At the r²SCAN+U level, MnFeGaO$_4$ (Imma, No. 74) (remark: without scattering by spins) shows a lattice thermal conductivity along the a axis at 300 K from the Boltzmann transport equation with r2SCAN+U of 15.41 W m⁻¹ K⁻¹, a b-axis κ$_L$ at 300 K from the phonon BTE with r2SCAN+U of 15.41 W m⁻¹ K⁻¹, a r²SCAN+U Boltzmann transport lattice thermal conductivity κ$_{lat}$ along [001] at 300 K of 16.11 W m⁻¹ K⁻¹, a largest principal value of the r2SCAN+U BTE lattice thermal conductivity tensor at 300 K of 16.11 W m⁻¹ K⁻¹ and a r2SCAN+U BTE mean phonon thermal conductivity at 300 K neglecting phonon-isotope scattering of 15.69 W m⁻¹ K⁻¹. Measurements on Sc2O3 (Ia-3) find a volume of 11.96 Å³/atom (diffraction). According to r²SCAN, cubic Sc$_2$O$_3$ (Ia-3, No. 206) has an average volume per atom of 11.9 Å³/atom. According to anisotropic Eliashberg theory in r²SCAN, NdB (Cmcm, No. 63) has a T$_c$ (anisotropic Eliashberg, r2SCAN) of 1.7 K. According to r²SCAN, Ba$_5$Pa$_3$O$_{12}$ (P-62m, No. 189) has an average volume per atom of 18.4 Å³/atom. At the Boltzmann equation in r²SCAN level, K$_2$Cd$_3$GeP$_4$ (Cm, No. 8) (remark: without scattering by electrons; metallic, and in good metals electrons carry most of the heat; the lattice part leaves out scattering by electrons, so may be too high) shows a ratio of κ$_L$ in the most conductive direction to that in the least conductive at 300 K (Boltzmann transport, r²SCAN) of 2.45, a smallest principal value of the lattice thermal conductivity tensor at 300 K from the Boltzmann transport equation with r²SCAN of 0.45 W m⁻¹ K⁻¹ and a r2SCAN BTE lattice thermal conductivity at 300 K, averaged over x, y and z of 0.75 W m⁻¹ K⁻¹. As measured, YAsO4 (I41/amd) has a volume of 12.40 Å³/atom (diffraction). At the r²SCAN level, scheelite-type YAsO$_4$ shows an average volume per atom of 11.7 Å³/atom. According to r²SCAN, ZnGeAsP (Cc, No. 9) has an average volume per atom of 21.2 Å³/atom. At the r²SCAN level, a (100)-oriented surface of RaMo$_3$O$_{10}$ (P2$_1$/c, No. 14) shows an IP of 7.49 eV. When TiAl (L1_0, P4/mmm) is measured, the density is 3.89 g/cm³. According to r²SCAN, γ-TiAl (P4/mmm, No. 123) has a density ρ of 3.85 g/cm^3, a signed distance to the hull of all other phases (positive above) of -22 meV atom⁻¹ and a D(E$_F$) of 0.76 per eV per atom. At the r²SCAN level, Sr$_3$Nb$_2$O$_7$ (P4$_2$/mnm, No. 136) shows a formation energy of -3.07 eV per atom. At the r²SCAN, at 300 K with vibrations level, UMn (I2$_1$3, No. 199) shows an equilibrium volume at 300 K (r2SCAN + phonons) of 17.78 Å³/atom. At the DD-r²SCANH with spin-orbit coupling level, BaInAlTe$_4$ (P4/nbm, No. 125) shows a lowest direct band-to-band transition energy minus band gap in DD-r2SCANH of 0.14 eV. According to HSE06, Ag$_2$CdO$_4$ (I4$_1$/amd, No. 141) has a computed E$_g$^dir of 2.27 eV. According to r²SCAN, Ru2DyB (Pnma) (temperature: 600) (remark: without scattering by electrons; metallic, and in good metals electrons carry most of the heat; the lattice part leaves out scattering by electrons, so may be too high) has a r2SCAN Boltzmann-transport lattice thermal conductivity κ$_l$ along the best-conducting direction at 600 K of 6.00 W m⁻¹ K⁻¹, a directionally averaged lattice thermal conductivity κ$_l$ at 600 K for a monoisotopic composition (Peierls–Boltzmann equation, r2SCAN) of 4.68 W m⁻¹ K⁻¹, a lattice thermal conductivity κ$_a$ at 600 K from r2SCAN BTE calculations of 3.69 W m⁻¹ K⁻¹, a r2SCAN lattice thermal conductivity κ$_L$ in the b direction at 600 K from the phonon Boltzmann equation of 6.00 W m⁻¹ K⁻¹ and a lattice thermal conductivity κ$_L$ in the c direction at 600 K from the phonon BTE with the r2SCAN functional of 3.74 W m⁻¹ K⁻¹. According to r²SCAN, Ti$_3$InC$_4$ (Pm-3m, No. 221) has a bulk modulus B$_0$ of 227 GPa. According to r²SCAN, YHfN$_2$ (R-3m, No. 166) has a density ρ of 9.53 g/cm^3, a signed distance to the hull of all other phases (positive above) of -16 meV atom⁻¹, a cohesive energy of 7.02 eV per atom and a D(E$_F$) of 0.21 per eV per atom. According to r²SCAN+rVV10, with independent particles, BiTe (P-3m1, No. 164) has an imaginary refractive index k of the film at 193 nm of 1.09 and a thin-film refractive index (n) at λ = 193 nm of 1.28. According to DD-RSH-CAM with spin-orbit coupling, Ca$_2$Ge (Pnma, No. 62) has a computed minimum direct energy gap less the fundamental gap with the dielectric-dependent range-separated hybrid DD-RSH-CAM of 0.00 eV. At the HSE06 level, ZnBe$_2$Te$_3$ (Imm2, No. 44) shows a computed energy gap of 2.64 eV. According to r²SCAN, Li$_6$MgSn$_2$ (Pnnm, No. 58) has a density ρ of 3.13 g/cm^3, a signed distance to the hull of all other phases (positive above) of 38 meV atom⁻¹, a cohesive energy of 2.34 eV per atom and a D(E$_F$) of 0.11 per eV per atom. According to r²SCAN, Cr$_4$GeSe$_8$ (F-43m, No. 216) has an average volume per atom of 22.2 Å³/atom. At the r²SCAN, with independent particles level, Ba2NpO5 (C2/c) (gap: own, wavelength: 248, period: 100, width: 30, height: 150) shows a thin-film refractive index (n) at λ = 248 nm of 2.34 and an imaginary refractive index k of the film at 248 nm of 0.51. According to r²SCAN+rVV10, KNbSe$_3$ (P2$_1$/c, No. 14) has a formation energy of -1.08 eV per atom. According to r²SCAN, a (110)-oriented surface of CuGaSnSe$_4$ (I-4, No. 82) has a γ$_{surf}$ of 0.49 J m⁻². At the linear response in r²SCAN level, CaRu6P4 (P-6m2) shows an electron-phonon coupling constant λ of 0.34. Experiment gives CdZn3Se4 (alloy, F-43m) a band gap of 2.46 eV (film, 15 K, photoluminescence). At the HSE06 level, CdZn$_3$Se$_4$ (P-43m, No. 215) shows a computed energy gap of 2.04 eV. At the r²SCAN level, Mg$_4$Se$_3$S (Pmm2, No. 25) shows a high-frequency dielectric constant ε$_∞$ (r2SCAN) of 4.14. According to r²SCAN, the (10-10) surface of MgIr2 (P63/mmc) has a γ$_{surf}$ of 1.99 J m⁻². At the r²SCAN level, TiNi$_7$ (P4/mmm, No. 123) shows a net spin moment of 0.35 μB per atom. At the r²SCAN level, Ta4C3 (C2/m) shows a computed energy gap of 0.00 eV. According to r²SCAN, Ti$_6$Sn$_2$As (P-62m, No. 189) has a density ρ of 6.17 g/cm^3, a signed distance to the hull of all other phases (positive above) of 1 meV atom⁻¹, a cohesive energy of 4.71 eV per atom and a D(E$_F$) of 0.54 per eV per atom. According to HSE06, NdBiO2Br2 (P4mm) (remark: 4f levels left out) has a computed energy gap of 3.18 eV.